According to HSE, tetragonal PbBa2TeO6 (space group #87) has a net moment of 0.00 μB/atom.
According to GGA-PBEsol, tetragonal SnPdMg2Pr (space group #139) has a volume of 22.3 Å³/atom.
At the HSE level, rhombohedral ZnCd2Te3 (space group #160) shows a calculated least direct gap of 1.55 eV.
At the rev-vdW-DF2 level, orthorhombic AgCsCl2 (space group #63) shows an energy of formation of -1.37 eV/atom.
At the r²SCAN level, hexagonal Cr2KSbO6 (space group #182) shows an energy of formation of -2.09 eV/atom.
According to r²SCAN+rVV10, monoclinic Mo2LiNS3 (space group #6) has a net moment of 0.00 μB/atom.
According to HSE, hexagonal LaTlTe2 (space group #194) has a calculated least direct gap of 2.47 eV.
At the HSE level, Hf2O3(SeO3) (space group P21/c) shows a net moment of 0.00 μB/atom.
At the GGA-PBE level, tetragonal LiF3 (space group #119) (spin polarisation off) shows an energy of formation of -1.42 eV/atom.
According to r²SCAN, monoclinic SrGeN2 (space group #15) has a calculated band gap of 2.61 eV.
According to PBEsol, harmonic, monoclinic AlMgKP2 (space group #12) (element: K) has a lowest optical phonon at Γ (negative if imaginary) by PBEsol of 52 cm⁻¹, a highest phonon at Γ without the LO shift by PBEsol of 425 cm⁻¹, a lowest phonon among the waves that double the cell (negative if imaginary) by PBEsol of 28 cm⁻¹, a most imaginary phonon (negative, or 0 if there is none) by PBEsol of 0 cm⁻¹, a top of the phonon spectrum by PBEsol of 441 cm⁻¹ and a mean phonon frequency by PBEsol of 221 cm⁻¹.
According to r²SCAN, Pb2SnTaSe2 (space group P-6m2) has a net moment of 0.00 μB/atom.
According to r²SCAN, orthorhombic CaCs2O2 (space group #72) has a net moment of 0.00 μB/atom.
At the r²SCAN+rVV10 level, monoclinic BiCaO2Cl (space group #11) shows a volume of 19.4 Å³/atom.
At the GGA-PBE level, tetragonal InPd2Hf2 (space group #136) shows an energy of formation of -0.63 eV/atom.
According to derived from HSE06 under pressure (with r²SCAN+rVV10's cells and pressures), cubic RhNaRb2F6 (space group #225) has a size of the slope of the HSE06 band gap with the logarithm of the volume of 1.43 eV.
At the r²SCAN level, orthorhombic MnAgLiTe2 (space group #43) shows a largest altermagnetic splitting of 0.28 eV, a mean altermagnetic splitting of 0.049 eV and a lead of the best altermagnetic order over the best other of 15.9 meV per magnetic atom.
At the PBEsol, harmonic level, rhombohedral TiCdLu2O6 (space group #146) shows a lowest optical phonon at Γ (negative if imaginary) by PBEsol of 93 cm⁻¹, a highest phonon at Γ without the LO shift by PBEsol of 644 cm⁻¹, a lowest phonon among the waves that double the cell (negative if imaginary) by PBEsol of 63 cm⁻¹, a most imaginary phonon (negative, or 0 if there is none) by PBEsol of 0 cm⁻¹, a top of the phonon spectrum by PBEsol of 676 cm⁻¹ and a mean phonon frequency by PBEsol of 316 cm⁻¹.
At the GGA-PBE level, tetragonal FeSmSb2 (space group #129) (remark: 4f moments left out) shows a net moment of 0.00 μB/atom.
At the an estimate of Eu²⁺'s light (r²SCAN+U ΔSCF and a learned potential's force constants) level, Ba3Sr2F10 (space group R-3m) (site: Ba) shows an estimated Stokes shift of Eu²⁺ of 0.27 eV and an estimated width of Eu²⁺'s emission band at 300 K of 210 meV.
At the HSE level, CsTlTa2S6 (space group Cm) shows a calculated band gap of 1.84 eV.
At the r²SCAN+U level, cubic InCeCs2I6 (space group #225) shows a density of 3.98 g/cm³ and an energy above competing phases of 41 meV/atom.
According to r²SCAN+rVV10, tetragonal VFeO4 (space group #109) has a density of 4.79 g/cm³, an energy above competing phases of 55 meV/atom and a cohesive energy of 5.67 eV/atom. Measurements on VFeO4 (P-1) find a density of 3650 kg/m³.
According to r²SCAN, Rb2KInF6 (space group P42/mmc) has a density of 3.12 g/cm³, an energy above competing phases of 93 meV/atom and a cohesive energy of 3.91 eV/atom.
At the r²SCAN+rVV10 level, Be2SeS (space group I-42d) shows a density of 3.43 g/cm³, an energy above competing phases of 10 meV/atom and a cohesive energy of 4.47 eV/atom.
At the r²SCAN level, orthorhombic Ti2S3 (space group #36) shows a volume of 17.5 Å³/atom.
At the r²SCAN+U level, hexagonal AuCoO2 (space group #194) shows a volume of 11.0 Å³/atom.
At the r²SCAN level, Sr3Sc2P4 (space group C2/c) shows an energy of formation of -1.41 eV/atom.
At the r²SCAN+U level, orthorhombic Mn2CsF6 (space group #74) shows a spin polarisation of a current along its best direction of 0.0 %, a largest altermagnetic splitting of 0.00 eV, a mean altermagnetic splitting of 0.000 eV and a lead of the best altermagnetic order over the best other of -32.5 meV per magnetic atom.
According to r²SCAN, cubic AlTiOs2 (space group #225) has a bulk modulus of 261 GPa.
At the RPBE level, cubic Pd2MgY (space group #225) (compare: mixture) shows a volume in RPBE of 19.96 Å³ per atom and a formation energy in RPBE of -0.791 eV per atom.
According to r²SCAN, cubic InPtHfLi (space group #216) has a density of 12.14 g/cm³ and a cohesive energy of 4.83 eV/atom.